DFT results

r2SCAN+rVV10 gives trigonal iron thiogallate a modulus of rigidity (G) of 24 GPa and a Young modulus of 61 GPa.

r²SCAN predicts that Co3InN (Pm-3m) has a surface energy of the most stable facet and termination of 0.94 J/m² and a work function of the most stable termination of the lowest-energy surface of 4.29 eV.

r²SCAN predicts that the B33 ZrAl (111) surface has a γ_surf of 1.73 J/m².

r²SCAN gives a neutral vacancy on the O sublattice in monoclinic lithium rhodate(IV) (Li2RhO3) (C2/m, no. 12) a change in total supercell magnetisation on introducing a vacancy of 0.00 Bohr magnetons.

r²SCAN gives cubic CaLuIr4 (F-43m, no. 216) a degree of current spin polarization (negative when minority-spin dominated) of 0.00 %, a minimum plasma frequency over all directions of 3.63 eV, a maximum directional plasma frequency ω_p,max of 3.63 eV, a resistivity scaling figure of merit ρ_0 × λ of 13.4 10⁻¹⁶ Ω m², a resistivity–mean free path product along the most favorable axis of 13.4 10⁻¹⁶ Ω m² and a highest ρλ among the transport axes of 13.4 10⁻¹⁶ Ω m².

r2SCAN+U gives monoclinic InVO2 (C2/m, no. 12) (remark: the magnetic order is undecided) a net magnetic moment μ of 0.00 μB per atom.

r²SCAN predicts that orthorhombic Zr3GeN (Cmcm, no. 63) has a surface energy of the most stable facet and termination of 1.62 J/m² and a work function of the most stable termination of the lowest-energy surface of 3.77 eV.

r²SCAN predicts that orthorhombic Tb2FeCo2 (Cmce, no. 64) has a heat of formation of -0.08 eV atom⁻¹.

G0W0 with the Bethe-Salpeter equation (from r2SCAN) gives trigonal rubidium hexafluorohafnate (Rb2HfF6) (P-3m1, no. 164) a calculated optical bandgap at the G0W0/BSE level of 9.38 eV, a lowest direct exciton energy (G0W0+BSE) of 9.41 eV and a calculated E_b of the optical-gap exciton of 2.53 eV.

the study of doping limits (r2SCAN, against HSE06's band edges) predicts that trigonal BaSnTeO6 (P312, no. 149) has an n-type dopability limit below the conduction-band minimum (CBM) of 0.21 eV and a p-type pinning energy relative to the VBM of 1.91 eV.

r²SCAN predicts that orthorhombic strontium iodide (SrI2) (Pbca, no. 61) has an electronic part of the relative permittivity at the r²SCAN level of 3.62.

r2SCAN+rVV10 predicts that monoclinic La2AlGe2 (C2/c, no. 15) has a bulk modulus K of 73 GPa.

r²SCAN gives tetragonal Th2SnN2 (I4/mmm, no. 139) an atomic volume of 23.5 A^3/atom.

r2SCAN+rVV10 gives tetragonal zinc sulfate (ZnSO4) (I-4, no. 82) an atomic volume of 14.2 A^3/atom. When ZnSO4 (Pnma) is measured, the volume is 11.55 Å³/atom (diffraction).

r²SCAN gives the rhombohedral U2ScNi9 (0001) surface (R3m, no. 160) a γ_surf of 2.01 J/m².

r2SCAN+rVV10 predicts that triclinic AuPS4 (P-1, no. 2) has an atomic volume of 25.5 A^3/atom. In experiments on it, the volume is 26.50 Å³/atom (diffraction).